L12 Ir₃Ti by revTPSS (remark: doubtful: it includes the strain energy of another functional's geometry) => formation enthalpy -0.73 eV atom⁻¹
MgMo₃ [Pm3̄n, No. 223] by r2SCAN+D3(BJ)-ATM+SOC => density of states N(E) averaged over approximately EF ± 0.4 eV 0.770 states/eV per atom
TiSnO4 [P2/c], 1 + 1 superlattice by PET-OMat-S (machine-learned potential) => volume per atom 11.4 Å³/atom
Ga₂Mn₂Se₅, 2D slab by BEEF-vdW (remark: not the ground state) => density of states N(E) averaged over approximately EF ± 0.2 eV 0.205 states/eV per atom, maximum local spin moment 4.291 μB
delafossite CuAlO2 [R-3m] by mBJ => electron effective mass 0.76 m_0
L21 Co₂FeGe by r2SCAN => formation enthalpy -0.22 eV atom⁻¹ [lab value: formation enthalpy -46.39 kJ/mol (powder, 298 K, high-temperature direct synthesis calorimetry)]
Al₄CdMgY₆ [P4/mmm, No. 123], superlattice with a 1 + 1 repeat by r2SCAN+SOC => volume per atom 24.5 Å³/atom
Ga₂In₂N₂PSb [C2, No. 5], superlattice with a 1 + 1 repeat by TPSS => density of states N(E) averaged over approximately EF ± 0.4 eV 0.151 states/eV per atom
Co₄CuTa [F4̄3m, No. 216] by r2SCAN => volume per atom 12.1 Å³/atom
Al₂InY [P4/mmm, No. 123] by PET-OMat-S (machine-learned potential) => elastic constant C44 42.18 GPa, νH 0.241, speed of sound (longitudinal, polycrystalline) 4.812 km s⁻¹, shear sound speed (polycrystalline) 2.810 km s⁻¹, Debye temperature ΘD from the average sound velocity 334.5 K
AlMgY₄Zn₂ [P4/mmm, No. 123], superlattice with a 2 + 2 repeat by r2SCAN => formation enthalpy -0.36 eV atom⁻¹
Hf2ZrN [Cmmm] by HSE06 => volume per atom 17.7 Å³/atom